ZnBe3Se4 [I-42m, tetragonal] (temperature: 300) was studied in DFT (r2SCAN), where its lattice thermal conductivity in its best direction at 300 K by the Boltzmann equation in r2SCAN equals 26.07 W/(m K), its mean lattice thermal conductivity with one isotope of each element at 300 K by the Boltzmann equation in r2SCAN equals 29.62 W/(m K), its share of the heat-carrying phonons' scattering that is by four-phonon collisions in r2SCAN at 300 K equals 5.96 %, its free path beyond which half of the heat is carried at 300 K by the Boltzmann equation in r2SCAN equals 189.9 nm, its lattice thermal conductivity along a at 300 K by the Boltzmann equation in r2SCAN equals 26.07 W/(m K) and its lattice thermal conductivity along b at 300 K by the Boltzmann equation in r2SCAN equals 26.07 W/(m K).

When Na2Er2B2TeO10 (P21/c) is measured, the volume is 11.94 Å³/atom (293 K, diffraction). Within DFT (r2SCAN), Na2Er2B2TeO10 [P21/c] is found to have a volume of 11.8 Å³/atom.